Calculations on CMoW (Pna2_1) with r2SCAN yield an a-axis lattice constant of 5.215 Å, a b-axis lattice constant of 6.081 Å, a cell length c of 4.720 Å, a ρ of 12.95 g/cm3 and an average nearest-neighbor distance of 2.099 Å.
With PBE, we obtain for GeIr3Ni3Si2 (P-6) a ΔHf of -0.41 eV per atom.
With PBE, we obtain for rocksalt titanium mononitride a c44 of 164.5 GPa. Experimentally, TiN (Fm-3m) has a C44 of 170 GPa (cubic).
With PBE, we obtain for GaLiMg6O8 (P4/mmm) (-2% uniaxial strain along [110]) an εs of 14.3.
Calculations on delafossite CuO2Rh (+3% biaxial strain in the (0001) plane, other dimensions held) with GLLB-SC yield a calculated energy gap of 1.65 eV. Measurements on CuO2Rh (R-3m) find an optical gap of 1.9 eV (roughly, at an unstated temperature, by diffuse reflectance, on a powder).
Calculations on a two-dimensional (2D) nanosheet of arsenic(III) sulfide with PBE yield a ΔHf of -0.09 eV per atom.
With GLLB-SC, we obtain for MoO6W (I4/mmm) (at 7.5 GPa) a calculated minimum vertical band gap of 1.637 eV.
With SevenNet-l3i5 (machine-learned potential), we obtain for CHfNV (P3m1) a bulk modulus B0 of 291 GPa.
Calculations on cubic STO (at 4 GPa) with PBEsol yield an a-axis lattice constant of 3.869 Å, a ρ of 5.260 g/cm3, an average nearest-neighbor distance of 2.095 Å, a minimum first-shell distance around Sr of 2.736 Å, a maximum first-shell bond length around strontium of 2.736 Å and a ΔV/V0 of -2.038 %. Measurements on SrTiO3 (Pm-3m) at ambient pressure find a density of 5.123 g/cm³ (298 K). Measurements on SrTiO3 (cubic, Pm-3m) at ambient pressure find a = 3.899 Å.
With PBE, we obtain for Al3InN4 (Pm-3m) (at 9 GPa) (remark: doubtful) a hole effective mass (harmonic mean over directions) of 0.411 m₀.
Calculations on lithium indium oxide (I4_1/amd) (+2.4% biaxial strain in the (100) plane) with PBEsol yield a calculated minimum vertical band gap of 2.422 eV.
With PBEsol, we obtain for barium orthostannate (Pnma) (at 6 GPa) a volume per atom of 16.9 A^3/atom. Experimentally, Ba2SnO4 (I4/mmm) at ambient pressure has a volume of 16.17 Å³/atom (diffraction).
Calculations on GeMg4O8Si (P3m1) (-1.6% uniaxial strain along [0001]) with PBEsol yield a hole effective mass (harmonic mean over directions) of 3.323 m₀, an elastic strain energy of 2.700 meV/atom and a uniaxial stress (+ tensile, − compressive) of -4.796 GPa.
Calculations on rubidium auride (Pm-3m) with PBE yield a volume per atom of 37.0 A^3/atom. As measured, it has a volume of 34.41 Å³/atom (293 K, diffraction).
With PBEsol, we obtain for NiCo2B (Pnma) an a-axis lattice constant of 5.154 Å, a b-axis lattice constant of 6.528 Å, a cell length c of 4.299 Å, a ρ of 8.604 g/cm3, an average nearest-neighbor distance of 2.013 Å and a minimum first-shell distance around Ni of 2.011 Å.
Calculations on lithium metatitanate (C2/c) (-2.4% biaxial strain in the (001) plane, other dimensions held) with CHGNet 0.3.0 (machine-learned potential) yield an elastic strain energy of 8.018 meV/atom and an avg. in-plane stress (+ = tension) of -6.327 GPa.
Calculations on AlP (R-3m) with PBE yield a ΘD (elastic) of 523.8 K. Experiment gives AlP (F-43m) a Debye temperature of 687 K (300 K).
With SevenNet-0 (machine-learned potential), we obtain for Ga2In3P5 (R3m) (-1.5% biaxial strain in the (0001) plane) an elastic strain energy of 3.746 meV/atom and an avg. in-plane stress (+ = tension) of -1.673 GPa.
Calculations on iron (Fm-3m) (+3% biaxial strain in the (110) plane) with PBEsol yield a D(E) averaged from about 0.2 eV below to about 0.2 eV above EF of 1.664 states/eV per atom, an average vF of 3.643 10⁵ m/s, a DOS spin polarization near EF of 3.83 % and a largest local spin magnetic moment μ_spin of 0.858 μ_B. In experiments on unstrained Fe (γ (fcc)), the ordered moment is 0.7 μB (for Fe, precipitates in fcc copper, 1.5-4.6 K, neutron diffraction).
Calculations on demicheleite-(Br) (BiSBr) (Pnma) (+2.25% uniaxial strain along [010], other dimensions held) with LDA yield a hole effective mass (harmonic mean over directions) of 0.661 m₀, an elastic strain energy of 2.813 meV/atom and a uniaxial stress (+ tensile, − compressive) of 1.521 GPa.
Calculations on AlCo2Ti (P4/mmm) with r2SCAN yield a vL (polycrystal) of 7.076 km s⁻¹, a shear sound speed (polycrystalline) of 4.142 km s⁻¹ and a ΘD (elastic) of 592.7 K.
Calculations on Li2GaPTe (P4/mmm) with PBEsol (remark: without LO-TO splitting) yield a highest phonon wavenumber at q = 0 (without LO–TO splitting) of 422 cm^-1.
Calculations on HfSe4Sn (P2/m) with LDA (remark: doubtful: it includes the strain energy of another functional's geometry) yield a ΔHf of -0.77 eV per atom.
With PET-OMat-S (machine-learned potential), we obtain for ZrAlN2 (P-3m1) a bulk modulus B0 of 222 GPa.